DFT results

nickelous bromide (NiBr₂) in R3̄m, no. 166
functional: GGA-PBEsol
largest spin moment on one atom: 1.383 μB
measured: ordered moment 2 μB (for Ni)

Mo1 N2 Ta1 in P3̄m1, no. 164
functional: SevenNet-l3i5 (machine-learned potential)
elastic constant C44: 56.94 GPa

ScInN2 in C2/m, (010) surface, 8.1 Å film
functional: HSE
ionization potential: 4.65 eV

β-trisilicon tetranitride(0001) slab, 5.9 Å film
functional: GGA-PBE
calculated band gap: 2.26 eV
measured: bulk Si3N4 (amorphous): band gap 5.0 eV (approximate value)

rock-salt HfN in Fm-3m, C substituting for N, 1 in 16
functional: GGA-PBE
lattice constant a: 4.542 Å
mean distance from the doped site to its 6 nearest neighbours: 2.252 Å
change in volume per atom: 0.479 %

Al4 In2 N1 P5 in P1, no. 1, neutral P-on-Al antisite defect (P_Al) (site 3 of 4), 24-atom cell
functional: GGA-PBEsol
net spin moment of the cell: 0.001 μB
largest spin moment on one atom: 0.000 μB

platinous sulfide (PtS), thin (101)-oriented layer, about 9 Å thick
functional: HSE06@PBE
ionization potential: 6.15 eV

Al2 Pt1 Ta1(010) slab in Pmc2₁, no. 26, 5.7 Å film
functional: PET-MAD-S 1.6 (machine-learned potential)
surface energy: 2.36 J/m²

yttrium monochloride (YCl) in R3̄m, no. 166, 2D sheet, 3 layers
functional: r2SCAN+D3(BJ)
cleavage energy: 0.23 J/m²

Mo1 S6 Ta1 W1 in P3m1, no. 156
functional: r2SCAN+D3(BJ)
lattice constant a: 3.222 Å
lattice constant c: 18.32 Å

Al2B3P5 in Cm, (010) surface, 3.4 Å film
functional: DFT-LDA
ionization potential: 5.85 eV

D022 vanadium trialuminide(100) slab, 7.5 Å film
functional: r²SCAN
surface energy: 2.11 J/m²

C1 Si7 in P4̄m2, no. 115
functional: GGA-PBEsol
lattice constant a: 3.643 Å
lattice constant c: 10.41 Å

hafnium titanate (HfTiO₄) in P2/c, no. 13
functional: GGA-PBE
shortest distance between two atoms: 1.893 Å

CoNiSi4 in P4/mmm
functional: r2SCAN+rVV10
density of states within about 0.4 eV of the Fermi level: 0.177 states/eV per atom

CdFeBr4 in C2/m, sheet, 1 layer
functional: rVV10
cleavage energy: 0.27 J/m²

S8 Sn3 W1 in R3̄m, no. 166, substitutional In on the Sn site (In_Sn), 8.33% In
functional: GGA-PBE
density of states within about 0.4 eV of the Fermi level: 0.345 states/eV per atom

Br2 Na4 O1 in I4/mmm, no. 139, substitutional P on the O site (P_O), 1 in 5
functional: DFT-LDA
lattice constant a: 4.554 Å
lattice constant c: 14.62 Å
mean distance from the doped site to its 6 nearest neighbours: 2.570 Å
change in volume per atom: 8.030 %

Au2 Mg1 Pb1 Sn2(112̄0) slab in R3m, no. 160, 4.6 Å film
functional: GGA-PBEsol
remark: doubtful
density of states within about 0.2 eV of the Fermi level: 0.458 states/eV per atom

Co2 Pt1 Si6 in Immm, no. 71
functional: PET-OMat-S (machine-learned potential)
volume: 13.9 Å³ per atom

Hf1 N3 Ti2(101̄0) slab in P3̄m1, no. 164, 7.9 Å film
functional: GGA-PBEsol
calculated band gap: 0.00 eV

Cd2Hg2ZnS5 in Imm2
functional: revPBE+D3
volume: 24.2 Å³ per atom

O'3-NaNiO2 in C2/m, (100) surface, 7.5 Å film
functional: r²SCAN
remark: doubtful: the cell's symmetry or starting geometry may have kept it from a lower structure
density of states within about 0.2 eV of the Fermi level: 0.174 states/eV per atom
spin polarisation near the Fermi level: -99.98 %
largest spin moment on one atom: 0.663 μB

1T-HfS2 in P-3m1, sheet, 3 layers
functional: LAK
ionization potential: 6.80 eV

C3 Ta2 Ti1 in I4/mmm, no. 139
functional: GGA-PBEsol
density of states within about 0.4 eV of the Fermi level: 0.308 states/eV per atom

gamma-lithium aluminium oxide(001) slab, 4.7 Å film
functional: PW91
remark: doubtful: it includes the strain energy of another functional's geometry
surface energy: 1.73 J/m²

θ-aluminum(III) oxide(100) slab in C2/m, no. 12, 11.6 Å film
functional: GGA-PBE
calculated band gap: 4.29 eV
measured: bulk Al2O3 (θ, C2/m): band gap 7.4 eV

Ga1 La3 Sc2 Te9 in P31m, no. 157
functional: PBE+D3(BJ)
volume: 36.9 Å³ per atom

As1 In3 Sb2(010) slab in Imm2, no. 44, 20.3 Å film
functional: PET-MAD-S 1.6 (machine-learned potential)
surface energy: 0.45 J/m²

Mo1 N2 V1(112̄0) slab in P6̄m2, no. 187, 4.2 Å film
functional: optB88-vdW
density of states within about 0.2 eV of the Fermi level: 0.611 states/eV per atom

P1 V1 Zr1(001) slab in Pnma, no. 62, 3.9 Å film
functional: DFT-LDA
density of states within about 0.2 eV of the Fermi level: 1.071 states/eV per atom

Nb1 S1 Se1 in R3m, no. 160, 2D sheet, 3 layers
functional: vdW-DF-cx
density of states within about 0.2 eV of the Fermi level: 0.895 states/eV per atom